Calculations on Ti5Ga [Cmmm] with AM05 yield a volume per atom of 16.2 Å^3/atom. Calculations on Cu3 P1 S1 Se3 [Cm, No. 8] with r²SCAN+D4+SOC yield a volume per atom of 19.3 Å^3/atom. Calculations on Ba1 In4 O8 Sr1 [P-31m, No. 162] with r2SCAN meta-GGA yield a volume per atom of 17.6 Å^3/atom. With optB88-vdW, we obtain for zirconium germanate [I41/amd, No. 141] ((001)-plane biaxial strain: -0.5%) a volume per atom of 12.1 Å^3/atom. As measured, unstrained ZrGeO4 (I41/a) has a volume of 10.41 Å³/atom (diffraction). Calculations on Ba1 Ga2 La1 Pd2 [P-3m1, No. 164] with r²SCAN+SOC yield a volume per atom of 25.1 Å^3/atom. With r²SCAN+rVV10, we obtain for Se3 Te1 Zr2 [P3m1, No. 156] a volume per atom of 27.0 Å^3/atom. Calculations on Cd1 K1 P1 [P63/mmc, No. 194] with vdW-DF yield a volume per atom of 29.8 Å^3/atom. With r2SCAN meta-GGA, we obtain for Ag2 Nb3 [I4/mmm, No. 139] a volume per atom of 17.7 Å^3/atom. With mBEEF, we obtain for Bi1 Cd1 In1 Mg1 [Pmmm, No. 47] ([001] axis strained uniaxially by -0.8%) a volume per atom of 24.9 Å^3/atom. With r2SCAN meta-GGA, we obtain for K3Y2LuTe6 [C2/m] a volume per atom of 35.3 Å^3/atom. Calculations on FrScTe2 [P63/mmc] with HSE06 hybrid DFT yield a volume per atom of 36.8 Å^3/atom. Calculations on Al3 Co1 Ge2 Sc3 [P-62m, No. 189] with HSE06 hybrid DFT yield a volume per atom of 16.7 Å^3/atom. Calculations on Ir1 Pt5 [P2/m, No. 10] with DFT-LDA yield a volume per atom of 14.6 Å^3/atom. Calculations on Be1 C4 Mg1 [Cmmm, No. 65] with SCAN yield a volume per atom of 11.2 Å^3/atom. Calculations on SrBi2S6 [P-31m] (+2% uniaxial strain along [1-100]) with r²SCAN+SOC yield a volume per atom of 28.2 Å^3/atom. With HSE06 hybrid DFT, we obtain for As2 In5 N1 P2 [R3m, No. 160] (under 1 GPa pressure) a volume per atom of 24.3 Å^3/atom.